| compound | space group | system | method | magnetic moment [μB/atom] | measured |
|---|---|---|---|---|---|
| triiron tetraselenide | #12 | -3% strain along [100], no Poisson relaxation | LAK | 0.62 | unstrained Fe3Se4 (C2/m): saturation moment per atom 0.09857 μB (experimental value quoted from Adachi 1961) |